{"formula": "monoclinic Bi4In", "sg": "C2/m, no. 12", "xc": "r2SCAN+rVV10", "imaginary part of the interband dielectric function at 3 eV": 7.3, "imaginary part of the interband dielectric function at 5 eV": 3.9}
{"formula": "monoclinic Pu2MgI6", "sg": "C2/m, no. 12", "xc": "r2SCAN+rVV10", "net magnetic moment μ [Bohr magnetons per atom]": 1.33}
{"formula": "Ni12CuSn3", "sg": "P4/mmm", "xc": "DFT-r2SCAN", "ΔEf [eV/atom]": -0.06}
{"formula": "tetragonal AgDySb2", "sg": "P4/nmm, no. 129", "xc": "DFT-r2SCAN", "incompressibility [GPa]": 72}
{"formula": "Y3FeB7", "sg": "Cmcm", "xc": "DFT-r2SCAN", "volume per atom [Å^3/atom]": 11.3, "experiment": "volume = 11.59 Å³/atom (diffraction)"}
{"formula": "tetragonal RhMnGeO6", "sg": "P42nm, no. 102", "xc": "r2SCAN+U", "energy above the convex hull [meV atom⁻¹]": 37, "ρ_calc [g cm⁻³]": 6.22}
{"formula": "orthorhombic AlGaSc4O", "sg": "Cmcm, no. 63", "xc": "DFT-r2SCAN", "reflectance at a wavelength of 450 nm [%]": 48, "reflectance at a wavelength of 550 nm [%]": 46, "reflectance at a wavelength of 633 nm [%]": 52, "reflectance at a wavelength of 650 nm [%]": 52}
{"formula": "orthorhombic AlFe6Nb5", "sg": "Immm, no. 71", "xc": "DFT-r2SCAN", "ρλ product along the least favorable axis [×10⁻¹⁶ Ω m²]": 25.4}
{"formula": "monoclinic In2KRbCl4", "sg": "P2/m, no. 10", "xc": "r2SCAN+rVV10", "Vzz at the Rb nucleus [×10²¹ V/m²]": -0.55, "η of the EFG at Rb": 0.75, "Rb quadrupolar coupling constant CQ (absolute value) [MHz]": 1.79, "highest zero-field quadrupole resonance frequency of the Rb nuclei [MHz]": 0.974, "Vzz at the K nucleus [×10²¹ V/m²]": 0.24, "η of the EFG at K": 0.62}
{"formula": "Hf2Pd9Cu", "sg": "P4/mmm", "xc": "DFT-r2SCAN", "reflectance at a wavelength of 450 nm [%]": 63, "reflectance at a wavelength of 550 nm [%]": 59, "reflectance at a wavelength of 633 nm [%]": 53, "reflectance at a wavelength of 650 nm [%]": 52}
{"formula": "monoclinic ErHoO2Se", "sg": "P21/m, no. 11", "xc": "DFT-HSE06", "remark": "4f levels left out", "calculated band gap [eV]": 3.79}
{"formula": "rhombohedral VTa3Ca3N8", "sg": "R-3m, no. 166", "xc": "DFT-r2SCAN", "CIE 1976 lightness": 59, "a* value": -2, "color parameter b*": -5, "metric chroma C*ab": 6}